At the DSH level, PdSnS₃ (No. 12) shows a calculated band gap of 2.5 eV.
According to vdW-DF, Mg₂Zn₂SeTe₃ (No. 115) has an E_f of -0.8 eV atom⁻¹.
According to LAK, Ta3B4 (Immm) (remark: doubtful: it includes the strain energy of another functional's geometry) has an E_f of -0.8 eV atom⁻¹.
At the HSE12s level, Eu₃Bi₂ (No. 164) (remark: doubtful) shows a calculated band gap of 0.3 eV.
According to r²SCAN, Li2BaTiO4 (I-42m) has a static relative permittivity of 11.
At the HSE level, W4AlC2As (P-6m2) (remark: doubtful: it includes the strain energy of another functional's geometry) shows an E_f of 0.1 eV atom⁻¹.
According to vdW-DF, BiSbSTeSe (Cm) (-1% biaxial strain in the (100) plane) has a strain energy E_s of 1.374 meV atom⁻¹ and a mean in-plane normal stress in the tension-positive convention of -0.679 GPa.
According to r2SCAN+D3(BJ), cubic Sr₂MgMoO₆ has an E_f of -2.9 eV atom⁻¹.
At the PET-OMat-S (machine-learned potential) level, full-Heusler TaFe₂Al shows a V/N of 13 A^3/atom.
According to MACE-MPA-0 (machine-learned potential), Cs₃AgAuCl₂Br₃ (No. 107) has an E_f of -1.3 eV atom⁻¹.
According to GGA-PBEsol, Na₂LaO₆I (No. 148) has a V/N of 14 A^3/atom.
At the SOGGA level, Rb₂PdH₄ (No. 136) shows an average electronic part of the relative permittivity of 2.877, a mean long-wavelength refractive index of 1.696 and a refractive index difference n_e − n_o of 0.026.
According to GGA-PBEsol, TaGa₂Al₃ (No. 115) (at the lattice parameters of HfGa₂Al₃) has an electronic DOS in a window of about ±0.2 eV centered on the Fermi energy of 0.423 states/eV per atom.
At the OFR2 level, AlLa2Y (P4/mmm) shows an E_f of -0.1 eV atom⁻¹.
According to mBEEF, IrPt3Rh4 (R-3m) (at 4.5 GPa) has an electronic DOS in a window of about ±0.2 eV centered on the Fermi energy of 1.306 states/eV per atom.
According to optB86b-vdW, layered LiCrO2 (R-3m) has a maximum site-projected spin moment of 2.805 μB. In the lab, it shows an ordered moment of 2.68 μB (for Cr, neutron diffraction).